## ScInF4 (P-1), Ti substituting for Sc, 1 in 6
DFT (r2SCAN) results
energy of substitution: 2.34 eV

## A15 Ta₃Au, substitutional Hf impurity at the Ta site, 1 of 24 replaced
hybrid DFT (HSE06) results
remark: doubtful: the average over energy may be far from the value at the Fermi level itself, and can even change the other way
average DOS within approximately ±0.4 eV of the Fermi level: 0.874 states/eV per atom

## Au₃Cu₁₂Zn₁₀Ag₂ (C2/m, No. 12), two solute atoms near each other
HISS results
remark: doubtful: it includes the strain energy of another functional's geometry
energy change ΔE on forming the pair from isolated defects: 0.060 eV

## Zn₄SSe₃ (Amm2, No. 38), substitutional B impurity at the Zn site (next to 4 Se), 1 of 16 replaced
r²SCAN+D3(BJ) results
computed widest gap in the density of states around EF: 2.006 eV
computed E_gap (HOMO-LUMO): 0.000 eV

## InAu₂SbBi₂, (11-20)-oriented slab, around 9 Å in thickness, indices relative to the ordered structure's axes, outermost In exchanged for Al
DFT (r2SCAN) results
WF: 4.15 eV

## NaYP₂O₇ (P2₁, No. 4), substitutional Si impurity at the P site (site 1 of 2), 1 of 8 replaced
DFT (r2SCAN) results
energy of substitution: 1.51 eV

## Pd3Cu3In2 (Pmmm), Pb substituting for In, 1 in 8
hybrid DFT (HSE06) results
energy of substitution: 1.03 eV

## FeGe₂ (I4/mcm, No. 140), (100) slab, 5.8 Å slab
DFT (r2SCAN) results
surface energy γ: 1.05 J m⁻²

## Zn₃Ta₂O₈ (C2/c, No. 15), substitutional Br impurity at the O site (site 3 of 4), 1 of 16 replaced
DFT (r2SCAN) results
computed widest gap in the density of states around EF: 3.861 eV
computed E_gap (HOMO-LUMO): 0.000 eV
observed: undoped Zn3Ta2O8 (C2/c): band gap = 4.5 eV (powder, UV-Vis diffuse reflectance)

## TaCo₂Al (Fm-3m, No. 225), substitutional Sb impurity at the Co site, 1 of 16 replaced
optB88-vdW results
average DOS within approximately ±0.4 eV of the Fermi level: 0.701 states/eV per atom
near-EF spin polarization: -23.86 %
net spin magnetisation per cell: 12.89 Bohr magnetons
largest local spin magnetic moment μ_spin: 0.904 Bohr magnetons

## rutile VO2 (P42/mnm), Ir substituting for V, 1 in 8
DFT (r2SCAN) results
unit-cell parameter a: 4.569 Å
c: 2.840 Å
average distance from the impurity site to the 6 nearest atoms: 2.006 Å
lattice volume change on a per-atom basis: 1.622 %

## Hf2ZrO (Pnna)
SevenNet-l3i5 (machine-learned potential) results
remark: without LO-TO splitting
highest optical phonon frequency at Γ: 413 cm⁻¹

## ScSnO₂ (R-3m, No. 166), (11-20) slab, 4.8 Å slab
MS1 results
remark: doubtful
WF: 3.89 eV

## Sc₄As₂PS (Imma, No. 74)
hybrid DFT (HSE06) results
remark: doubtful: it includes the strain energy of another functional's geometry
enthalpy of formation: -1.77 eV atom⁻¹

## Hf₃Zr₂V₃N₈ (R3m, No. 160), substitutional C impurity at the N site (site 3 of 8), 4.17% C-doped
DFT (PBEsol) results
remark: doubtful: the cells may differ in a second way, such as a distortion that only some of them made, so their differences needn't come from the stated change
unit-cell parameter a: 3.118 Å
c: 59.82 Å
average distance from the impurity site to the 6 nearest atoms: 2.102 Å
lattice volume change on a per-atom basis: 0.516 %

## ScAu3O6 (P-1), Zn substituting for Au (site 1 of 3), 1 in 9
DFT (r2SCAN) results
unit-cell parameter a: 4.421 Å
unit-cell parameter b: 5.740 Å
c: 5.738 Å
average distance from the impurity site to the 4 nearest atoms: 1.977 Å
lattice volume change on a per-atom basis: 0.357 %

## Hf2PdAg3 (P4mm), Pt substituting for Pd, 1 in 4
PET-OMat-S (machine-learned potential) results
energy of substitution: -0.64 eV

## thortveitite-type Sc₂Ge₂O₇ (C2/m, No. 12), substitutional Ag impurity at the Ge site, 1 of 6 replaced
hybrid DFT (HSE06) results
computed widest gap in the density of states around EF: 2.736 eV
computed E_gap (HOMO-LUMO): 2.525 eV
net spin magnetisation per cell: 1 Bohr magnetons
largest local spin magnetic moment μ_spin: 0.787 Bohr magnetons

## 4H(b)-TaSe₂, substitutional C impurity at the Se site (site 2 of 2), 1 of 24 replaced
rev-vdW-DF2 results
average DOS within approximately ±0.4 eV of the Fermi level: 0.512 states/eV per atom

## VCo₇ (P-6m2, No. 187), substitutional Pt impurity at the Co site (site 2 of 3), 1 of 21 replaced
DFT (r2SCAN) results
remark: doubtful
average DOS within approximately ±0.4 eV of the Fermi level: 0.810 states/eV per atom
near-EF spin polarization: -62.37 %
net spin magnetisation per cell: 26.25 Bohr magnetons
largest local spin magnetic moment μ_spin: 1.953 Bohr magnetons

## VPt₄Ni₃ (I4/mmm, No. 139), neutral O interstitial, periodic cell with 32 atoms
DFT (PBEsol) results
average DOS within approximately ±0.4 eV of the Fermi level: 1.231 states/eV per atom
near-EF spin polarization: -12.48 %
net spin magnetisation per cell: 3.506 Bohr magnetons
largest local spin magnetic moment μ_spin: 0.374 Bohr magnetons

## K2RuCl4Br2 (I4/mmm), (100) surface, 10.4 Å film
hybrid DFT (HSE06) results
computed electronic band gap: 1.58 eV

## Nb4GaS8 (F-43m), neutral S vacancy (4-fold site), 26-atom cell
DFT (PBEsol) results
average DOS within approximately ±0.4 eV of the Fermi level: 0.426 states/eV per atom

## CrAsSe (Pca2₁, No. 29), neutral Se-on-Cr antisite defect, periodic cell with 24 atoms
DFT (PBEsol) results
computed E_gap (HOMO-LUMO): 0.000 eV

## YHSe2, neutral Se vacancy (4-fold site) in a sheet, 32-atom cell
HSEsol results
conduction band minimum below the vacuum level: 4.03 eV

## Ge4SSe3 (P21/m), sheet, 3 layers
r²SCAN+rVV10 results
cleavage energy Ecl: 0.47 J m⁻²

## Ca₂LaRh (Cmcm, No. 63)
PET-OMAD-S (machine-learned potential) results
softest optical mode frequency at q = 0 (negative if unstable): 43.47 cm⁻¹

## HMnCl₃ (P-1, No. 2), two-dimensional (2D) nanosheet, 2-layer stack
rVV10 results
remark: not the ground state
magnetization M: 1.00 Bohr magnetons per atom

## CoCu (R-3m, No. 166), (11-20) slab, 6.2 Å slab
DFT (PBEsol) results
surface energy γ: 2.42 J m⁻²

## Pd7SnGe2 (I4/mmm), (100) surface, 4.0 Å film
rev-vdW-DF2 results
remark: doubtful
average DOS within approximately ±0.2 eV of the Fermi level: 0.477 states/eV per atom

## D022 TaAl3 (I4/mmm), Fe substituting for Al (site 1 of 2), 1 in 27
optB88-vdW results
remark: doubtful: it includes the strain energy of another functional's geometry
energy of substitution: 0.89 eV

## monoclinic AlNbO₄, (001) slab, 6.2 Å slab
DFT (r2SCAN) results
⟨dNN⟩: 1.859 Å
film thickness measured between the outermost atomic centers: 4.600 Å
shortest nearest-neighbor distance: 1.787 Å